Computed values

We ran PBEsol on Cs₂SiF₆ (No. 225) ([111] axis strained uniaxially by -2%) and found that its cell length a is 8.833 Å, its ρ is 3.933 g/cc, its mean nearest-neighbor separation is 2.024 Å, its min. F–1NN distance is 1.708 Å, its largest F–ligand distance in the first coordination shell is 1.708 Å and its average strain perpendicular to the loading direction is 0.691 %. As measured, unstrained Cs2SiF6 (Fm-3m) has a = 8.89 Å.
We ran PBE+rVV10L on Pb₃ZrTi₂O₉ (No. 35) (remark: doubtful: it includes the strain energy of another functional's geometry) and found that its E_f is -2.45 eV atom⁻¹.
When LiHg3 (P63/mmc) (+1.2% biaxial strain in the (0001) plane) is calculated with r2SCAN, the electronic DOS in a window of about ±0.2 eV centered on the Fermi energy is 0.290 states/eV per atom.
We ran PBE on CoAsP₃ (No. 15) and found that its cell length a is 5.325 Å, its unit cell dimension b is 10.68 Å, its lattice parameter c is 11.27 Å and its ∠(a, c) of the conventional cell is 91.70 °.